Within r2SCAN, YRh2Zn2 (P4/mbm) is found to have an EFG tensor eigenvalue Vzz for Y of 13.5 ×10²¹ V/m², an EFG asymmetry parameter η at the Y site of 0.00, an EFG tensor eigenvalue Vzz for Rh of -10.0 ×10²¹ V/m², an EFG asymmetry parameter η at the Rh site of 0.76, an EFG tensor eigenvalue Vzz for Zn of -3.60 ×10²¹ V/m² and an EFG asymmetry parameter η at the Zn site of 0.17. Ti5Ir4Pt (P4/mmm) was studied in r2SCAN, where its Ti 3d PDOS at EF (states/eV/Ti atom) equals 1.12, its Ir 5d PDOS at EF (states/eV/Ir atom) equals 0.35 and its Pt 5d PDOS at EF (states/eV/Pt atom) equals 0.22. BiGaV2S6 (P21/m) was studied in r2SCAN+rVV10, where its shortest Ga–S bond length equals 2.24 angstrom, its shortest V–S bond length equals 2.29 angstrom and its shortest Bi–S bond length equals 2.60 angstrom. Ta2MnAl3 (R-3m) was studied in r2SCAN, where its number of 5d electrons per tantalum atom in filled states equals 4.1, its mean energy of the filled tantalum 5d states measured from the Fermi level equals -1.99 eV, its number of 3d electrons per manganese atom in filled states equals 5.8, its mean energy of the filled manganese 3d states measured from the Fermi level equals -2.45 eV, its number of 3p electrons per aluminum atom in filled states equals 2.4 and its mean energy of the filled aluminum 3p states measured from the Fermi level equals -3.85 eV. Within r2SCAN, BeCdSi2As4 (I-4) is found to have a K of 74.9 GPa. Within r2SCAN, Ca2GdBiO6 (R3) is found to have an average gadolinium spin moment with its induced spin polarisation included of 7 μB. Within r2SCAN+rVV10, C12H12N4S2 (P21/c) is found to have a number of 2p electrons per carbon atom in filled states of 2.7, an occupied C 2p band centre relative to the VBM of -5.32 eV, a number of 1s electrons per hydrogen atom in filled states of 0.7, an occupied H 1s band centre relative to the VBM of -6.01 eV, a number of 2p electrons per nitrogen atom in filled states of 3.6 and an occupied N 2p band centre relative to the VBM of -4.00 eV. Within r2SCAN+U, CoRhF6 (C2) is found to have an on-site magnetic moment m_Co of 2.72 μB and an on-site magnetic moment m_Rh of 0.54 μB. Mn3Al4Cr2O12 (C2/m) was studied in r2SCAN+U, where its number of 3d electrons per manganese atom in filled states equals 5.2, its occupied Mn 3d band centre relative to the VBM equals -1.98 eV, its number of 3p electrons per aluminum atom in filled states equals 0.7, its occupied Al 3p band centre relative to the VBM equals -4.87 eV, its number of 3d electrons per chromium atom in filled states equals 4.1 and its occupied Cr 3d band centre relative to the VBM equals -2.16 eV. Ba8SrMg2 (C2/m) was studied in r2SCAN, where its DOS at EF equals 1.03 per eV per atom. Within r2SCAN, Sr8Co3N8 (C2/m) is found to have a paramagnetic Curie–Weiss temperature of -69 K. Within r2SCAN, BaSr3In3 (R-3m) is found to have a number of 5p electrons per barium atom in filled states of 5.9, a mean energy of the filled barium 5p states measured from the Fermi level of -13.87 eV, a number of 5s electrons per indium atom in filled states of 1.7, a mean energy of the filled indium 5s states measured from the Fermi level of -4.97 eV, a number of 5p electrons per indium atom in filled states of 2.9 and a mean energy of the filled indium 5p states measured from the Fermi level of -0.87 eV. Within r2SCAN, CaPt2O6 (P-31m) is found to have a saturation magnetization of 0.20 T and a P(EF) of -99 %. Within r2SCAN, Ag4In3 (I4/mmm) is found to have a reflectivity at 450 nm of 78 %, a reflectivity at 550 nm of 75 %, a reflectivity at 633 nm of 77 % and a reflectivity at 650 nm of 77 %. Experimentally, EuCu3Fe4O12 (Im-3) has a band gap of 0.12 eV (A-site ordered quadruple perovskite, low-temperature antiferromagnetic insulator, ceramic, infrared reflectivity). A-site-ordered perovskite EuCu3Fe4O12 was studied in HSE06, where its calculated electronic band gap equals 2.0 eV. Within r2SCAN, CsBe2PH2 (Cmcm) is found to have a number of 5p electrons per cesium atom in filled states of 5.9, an occupied Cs 5p band centre relative to the VBM of -8.57 eV, a number of 3p electrons per phosphorus atom in filled states of 4.0, an occupied P 3p band centre relative to the VBM of -1.30 eV, a number of 1s electrons per hydrogen atom in filled states of 1.1 and an occupied H 1s band centre relative to the VBM of -4.49 eV. Within r2SCAN+rVV10, LiBaInBr4 (P21/m) is found to have an average net Bader charge per Li atom of 0.89 e, an average net Bader charge per Ba atom of 1.58 e, an average net Bader charge per In atom of 0.75 e and an average net Bader charge per Br atom of -0.80 e. Sr5Sb2O2 (Ima2) was studied in r2SCAN+rVV10, where its shortest Sr–O bond length equals 2.38 angstrom and its shortest Sr–Sb bond length equals 3.21 angstrom. Within r2SCAN, Ba2NiPt4Sn3 (P-4m2) is found to have a (ρλ)_max (worst transport axis) of 42.3 ×10⁻¹⁶ Ω m² and a degree of spin polarization of the current of 20 %. Mn8N (P42/mnm) was studied in r2SCAN, where its free-carrier plasma frequency equals 3.52 eV, its Fermi-surface rms average of vF equals 3.24 ×10⁵ m/s, its electrical resistivity times electron MFP equals 14.4 ×10⁻¹⁶ Ω m², its minimum plasma frequency equals 3.00 eV, its maximum Drude plasma frequency equals 4.39 eV and its ρλ along the most favorable axis equals 10.1 ×10⁻¹⁶ Ω m². Within r2SCAN+U, FrFeMo2O8 (P-3) is found to have a hole eff. mass (ab plane) of 5.8 m₀. Ni3Pt (P4/mmm) was studied in r2SCAN, where its (ρλ)_max (worst transport axis) equals 6.36 ×10⁻¹⁶ Ω m² and its degree of spin polarization of the current equals 20 %. VTeSe4 (C2/m) was studied in r2SCAN+rVV10, where its average net Bader charge per V atom equals 1.43 e, its average net Bader charge per Te atom equals 0.91 e and its average net Bader charge per Se atom equals -0.58 e. Within r2SCAN+rVV10, BaHTe (R3m) is found to have a Bader volume averaged over Ba sites of 28.5 Å³, a Bader volume averaged over H sites of 6.5 Å³ and a Bader volume averaged over Te sites of 52.8 Å³. Within r2SCAN, Zr3Fe4Ge4 (Immm) is found to have a shortest Fe–Ge bond length of 2.41 angstrom and a shortest Zr–Ge bond length of 2.82 angstrom. Pd5PtIn6 (Cmmm) was studied in r2SCAN, where its C_abs/V of a small sphere in water (400–700 nm) equals 28 μm²/μm³ and its C_abs/V of a small sphere in water (700–1350 nm) equals 4.0 μm²/μm³. Ni4Cu3Zn2 (C2/m) was studied in r2SCAN, where its EFG tensor eigenvalue Vzz for Zn equals -1.24 ×10²¹ V/m², its EFG asymmetry parameter η at the Zn site equals 0.55, its magnitude of e²qQ/h at the Zn site equals 3.65 MHz and its highest Zn NQR frequency equals 1.04 MHz. The 119Sn Mössbauer spectrum of SnGeSe4 (P-42c) was studied in r2SCAN+rVV10, where its chemical isomer shift of tin relative to SnO2 or CaSnO3 equals 1.62 mm/s, its quadrupole splitting (QS) at the Sn site equals -0.32 mm/s, its EFG tensor eigenvalue Vzz for Sn equals 3.85 ×10²¹ V/m² and its EFG asymmetry parameter η at the Sn site equals 0.00. BaInO3 (Pm-3m) was studied in HSE06, where its calculated electronic band gap equals 0.0 eV. Within r2SCAN, SrMgGe2O6 (C2/c) is found to have an EFG tensor eigenvalue Vzz for Sr of 7.65 ×10²¹ V/m², an EFG asymmetry parameter η at the Sr site of 0.11, a magnitude of e²qQ/h at the Sr site of 56.4 MHz, a highest Sr NQR frequency of 9.40 MHz, an EFG tensor eigenvalue Vzz for Mg of -0.66 ×10²¹ V/m² and an EFG asymmetry parameter η at the Mg site of 0.33. Mg3RhGa2 (Immm) was studied in r2SCAN, where its ε2 at 3 eV excluding the intraband (Drude) term equals 15 and its ε2 at 5 eV excluding the intraband (Drude) term equals 5.2. Bi4Nb2O11 (P-1) was studied in r2SCAN, where its elastic constant C24 equals 11.1 GPa, its elastic constant C25 equals -8.9 GPa, its elastic constant C26 equals -7.2 GPa, its elastic constant C34 equals -2.5 GPa, its elastic constant C35 equals -20.6 GPa and its elastic constant C36 equals -2.1 GPa.